Computed values

MACE-MPA-0 (machine-learned potential) predicts that Cr<sub>5</sub>Ru<sub>3</sub> (Cmmm) (at the lattice parameters of Cr<sub>5</sub>Fe<sub>3</sub>) has a bulk modulus of 322 GPa. TPSS predicts that Cu<sub>2</sub>CoI<sub>4</sub> (Fmm2) has a maximum atom-resolved spin moment of 2.264 Bohr magnetons. r2SCAN gives C<sub>4</sub>H<sub>8</sub>N<sub>2</sub>OS (P2<sub>1</sub>/c) (under 4 GPa) a calculated smallest direct gap of 3.024 eV. TM predicts that ordered CdSe<sub>0.5</sub>Te<sub>0.5</sub> (P4/nmm) (uniaxial [100] strain of +1.5%) has a calculated band gap of 0.00 eV. HSE06 gives Ag2CuPO4 (P1) (-1.6% uniaxial strain along [001]) a first-shell Ag bond distance (max.) of 2.756 Å. PBEsol predicts that C4H12I4N2 (P-1) (at 1.5 GPa) (remark: without LO-TO splitting) has a maximum zone-center phonon frequency (no LO-TO splitting) of 3068 1/cm. PBEsol+DMFT predicts that ScRhGaAl<sub>4</sub> (P4/mmm) has a maximum PM-phase persistent d-shell moment of 0.027 Bohr magnetons, a maximum equal-time d-shell moment of 1.083 Bohr magnetons and an effective mass enhancement of 1.009. LDA predicts that H<sub>3</sub>S<sub>2</sub> (P1) (remark: doubtful: it includes the strain energy of another functional's geometry) has an E<sub>f</sub> of -0.22 eV atom⁻¹. HSE06+D3(BJ) gives C<sub>3</sub>H<sub>9</sub>ISn (P2<sub>1</sub>/m) a lowest Γ-point phonon frequency excluding acoustic modes (imaginary reported as negative) of 26.19 1/cm. GW (G0W0@PBE) gives SrTiO<sub>3</sub> (R3m) a calculated band gap of 3.47 eV. Measurements on SrTiO3 (perovskite) find a band gap of 3.2 eV (approximate value). r2SCAN gives NbSn (I4/mmm) (uniaxial [001] strain of +0.8%) an average strain perpendicular to the loading direction of -0.188 %. r2SCAN predicts that Hf<sub>5</sub>Ir (Cmmm) (under 4 GPa) has a cell parameter a of 4.824 Å, a b-axis lattice constant of 9.933 Å, a lattice parameter c of 4.836 Å, a density ρ of 15.55 g/cm3, an average nearest-neighbor distance of 2.867 Å and a ⟨d<sub>NN</sub>⟩ (Hf site, 8-fold coordination) of 2.940 Å. optB88-vdW gives MgFeRh<sub>4</sub>Al<sub>2</sub> (P4/mmm) a N(E) within ~0.2 eV of E<sub>F</sub> of 0.215 states/eV per atom, a near-E<sub>F</sub> spin polarization of 13.04 % and a maximum atom-resolved spin moment of 3.116 Bohr magnetons. mBEEF predicts that Cu<sub>2</sub>CrSe<sub>4</sub> (Aem2) (remark: doubtful: it includes the strain energy of another functional's geometry) has an energy per atom referenced to the I-42m atomic arrangement of 116.0 meV atom⁻¹. LC-ωPBE predicts that MgCd<sub>6</sub>ZnS<sub>8</sub> (P-42m) (under 4 GPa) has a calculated smallest direct gap of 7.683 eV. r2SCAN gives BaPtGe<sub>2</sub> (R-3m) (at the lattice parameters of BaNiGe<sub>2</sub>) a N(E) within ~0.2 eV of E<sub>F</sub> of 0.371 states/eV per atom and a mean Fermi speed of 6.898 10⁵ m/s. HSE06+D3(BJ) gives ZrP2O6Cl2 (P-3m1) a CBM effective mass of 1.24 m_e. PBE0-1/3 predicts that wurtzite BP (P6<sub>3</sub>mc) (shear strain of +4.5% between the [1-100] and [11-20] directions) has a calculated smallest direct gap of 4.287 eV, a ΔE vs. the undeformed cell of 13.99 meV atom⁻¹ and a τ of 8.691 GPa. Experiment gives BP (F-43m) a smallest direct gap of 4.25 eV (film, photo- and electroreflectance). HISS gives Y3PdNiCuSi3 (P-6) (-1.2% biaxial strain in the (0001) plane) a calculated band gap of 0.00 eV. r2SCAN predicts that MgPbSnTe<sub>3</sub> (P3m1) has an average volume per atom of 31.3 Å³ per atom. HISS predicts that Hf<sub>2</sub>ZrVN<sub>4</sub> (Pmmm) (under 6 GPa) has a N(E) within ~0.2 eV of E<sub>F</sub> of 0.195 states/eV per atom, a near-E<sub>F</sub> spin polarization of 0.50 % and a maximum atom-resolved spin moment of 2.205 Bohr magnetons. HSE06 predicts that Sr2LiCuP2 (Pmm2) has an average volume per atom of 21.6 Å³ per atom. HSEsol gives La<sub>3</sub>Al<sub>4</sub>Ge<sub>2</sub> (C2/m) an average volume per atom of 23.5 Å³ per atom. MACE-MPA-0 (machine-learned potential) predicts that hexagonal FeGe (P6/mmm) (-1.5% uniaxial strain along [0001]) has a ΔE vs. the undeformed cell of 2.510 meV atom⁻¹ and a stress along the uniaxial loading direction (positive for tension) of -3.822 GPa. HSE06 predicts that CaAuHg3 (I4mm) (remark: without LO-TO splitting) has a maximum zone-center phonon frequency (no LO-TO splitting) of 133 1/cm. rigid-ion Morse (force field) gives Sr<sub>4</sub>Ti<sub>3</sub>O<sub>10</sub> (I4/mmm) (shear strain of +4.5% between the [110] and [001] directions) a ΔE vs. the undeformed cell of 5.943 meV atom⁻¹ and a τ of 3.346 GPa. PBEsol predicts that Sr<sub>2</sub>CoZnO<sub>2</sub>S<sub>2</sub> (P3m1) (at the lattice parameters of Sr<sub>2</sub>CoZnO<sub>2</sub>Se<sub>2</sub>) (remark: doubtful: the gap is so narrow that the bands may be inverted) has a directional harmonic mean hole mass ⟨1/m<sub>h</sub>*⟩⁻¹ of 1.606 m_e. PBEsol predicts that ordered InAs<sub>0.2</sub>Sb<sub>0.8</sub> (I-4) has an E<sub>f</sub> of -0.09 eV atom⁻¹. LDA gives Zr<sub>6</sub>FeZn<sub>5</sub> (Immm) a N(E) within ~0.4 eV of E<sub>F</sub> of 0.645 states/eV per atom and a maximum atom-resolved spin moment of 0.000 Bohr magnetons. PBEsol predicts that Ca<sub>3</sub>GeO (Imma) (uniaxial [100] strain of +2%) has an average volume per atom of 20.7 Å³ per atom. Experimentally, unstrained Ca3GeO (Pm-3m) has a volume of 21.14 Å³/atom (diffraction). HSE06 gives Pt2VTeSe5 (Cm) (remark: doubtful: it includes the strain energy of another functional's geometry) an E<sub>f</sub> of -0.53 eV atom⁻¹. r2SCAN gives MnPt<sub>7</sub> (I4/mmm) a N(E) within ~0.2 eV of E<sub>F</sub> of 0.924 states/eV per atom, a near-E<sub>F</sub> spin polarization of 19.25 % and a maximum atom-resolved spin moment of 4.065 Bohr magnetons.